Computed values

With GGA-PBE, we obtain for zincblende SnSi a Debye temperature Θ_D from the average sound velocity of 317.8 K.
With r²SCAN, we obtain for TaVC (11-20) (P3m1, trigonal) (6.1 Å thick film) (remark: doubtful: it includes the strain energy of another functional's geometry) a surface energy of 3.6 J m⁻².
In experiments on WS2 (R3m), the electron affinity is 3.62 eV (film, 1 layer, inverse photoemission with UPS). With optB88-vdW, we obtain for a 2D sheet of tungstenite (WS2) (P63/mmc, hexagonal) (number of layers: 3) a CBM depth below vacuum of 4.2 eV.
Calculations on the neutral silver vacancy (13-fold site) in Ag2NiSn (P4/nmm, tetragonal) (32-atom simulation cell) with GGA-PBEsol yield a density of states N(E) averaged over approximately E_F ± 0.4 eV of 0.485 states/eV per atom.
Calculations on CsBiRe2O8 (P-3m1, trigonal) with PET-MAD-S 1.6 (machine-learned potential) yield an isotropic shear modulus μ (Hill approximation) of 5.72 GPa, a Young's modulus E in the Hill approximation of 15.51 GPa, an elastic stiffness c11 of 29.18 GPa, an elastic stiffness c12 of 19.88 GPa, an elastic stiffness c13 of 12.71 GPa and an elastic stiffness c33 of 19.25 GPa.
With PBE+rVV10L, we obtain for a (110) slab of ZrC (≈8 Å thick, Zr → Hf substitution at the outermost Zr sites) a density of states N(E) averaged over approximately E_F ± 0.2 eV of 0.486 states/eV per atom.
With PET-OMat-S (machine-learned potential), we obtain for a 2D sheet of Sn5S9Se (Cm, monoclinic) (1 ML) (remark: doubtful: it includes the strain energy of another functional's geometry) a formation enthalpy of -0.4 eV per atom.
With rev-vdW-DF2, we obtain for a 2D sheet of CrAlO2Cl2 (Pmm2, orthorhombic) (number of layers: 2) (remark: doubtful) a VBM depth below vacuum of 6.0 eV.
Calculations on Y3ScAl2N6 (C2) with GGA-PBE yield a direction-averaged hole mass m_h (harmonic mean) of 0.430 m₀ and a highest zone-center phonon frequency of the computed cell of 626.8 cm⁻¹.
Experiment gives bulk GaP (F-43m) a smallest direct gap of 2.78 eV (E0 end point of the alloy series). Calculations on zincblende GaP (110) (3.8 Å thick film) with PBE+D3(BJ) yield a computed minimum direct band gap of 2.209 eV.
Calculations on In4GaPAs4 (R3m, rhombohedral) with SevenNet-l3i5 (machine-learned potential) (remark: without LO-TO splitting) yield a highest Γ-point phonon frequency of 331 cm⁻¹.
Calculations on O substituting for N (site 8 of 8) in Si5GeN8 (Cc) (1 in 16) with AM05 (remark: doubtful: it includes the strain energy of another functional's geometry) yield an energy of substitution of 1.2 eV.
With LDA, we obtain for ZrTiCu2 (Cm, monoclinic) a density of states N(E) averaged over approximately E_F ± 0.4 eV of 1.072 states/eV per atom.
Calculations on ScAlO3 (R3c, rhombohedral) with GGA-PBEsol (remark: doubtful) yield an effective mass of electrons of 2.67 m₀.
Calculations on hexagonal Li3P (11-20) (4.2 Å thick film) with r²SCAN (remark: doubtful: it includes the strain energy of another functional's geometry) yield a surface energy of 0.6 J m⁻².
Calculations on LaY (P3m1, trigonal) with SevenNet-0 (machine-learned potential) (remark: without LO-TO splitting) yield a highest Γ-point phonon frequency of 89 cm⁻¹.
Calculations on Pt4GeSi (Cmmm, orthorhombic) with GGA-PBE yield a density of states N(E) averaged over approximately E_F ± 0.4 eV of 0.277 states/eV per atom.
Measurements on undoped BN (h-BN, P63/mmc) find a band gap of 5.9 eV (approximate). With GFN1-xTB (tight binding), we obtain for an aluminum atom occupying a boron lattice site in w-BN (1 of 24 replaced) a computed widest DOS gap near the Fermi level E_F of 6.786 eV and a computed HOMO-LUMO gap of 6.786 eV.
When the (001) surface of MgO (Fm-3m) is measured, the surface energy is 1.15 J/m² (rock-salt, (001) face). With LDA, we obtain for the (001) facet of periclase (MgO) (12.7 Å thick film) a surface energy of 1.2 J m⁻².
Experimentally, TiC (Fm-3m) has a mean surface energy of 1.19 J/m² (polycrystal). With GGA-PBEsol, we obtain for the (110) surface of zinc-blende TiC (F-43m) (10.0 Å film) a surface energy of 2.1 J m⁻².
Calculations on In2Ga2AsSb3 (Cm, monoclinic) with r²SCAN yield a unit cell dimension a of 14.63 Å, a b-axis lattice constant of 4.399 Å, a cell length c of 7.659 Å, a mass density of 5.536 g/cm3, a nearest-neighbor distance averaged over all atoms of 2.609 Å and a mean bond length at the As site for 4-fold coordination of 2.623 Å.
With PET-MAD-S 1.6 (machine-learned potential), we obtain for N substituting for P in In3Ga3P2As4 (P2) (1 in 4) an energy of substitution of 1.4 eV.
With GGA-PBEsol, we obtain for the (001) surface of Ta2NbSi6 (C222) (19.8 Å film) a work function Φ of 4.3 eV.
With optB88-vdW, we obtain for the (010) surface of Ti3CrN4 (C2/m) (5.9 Å film) a work function Φ of 3.6 eV.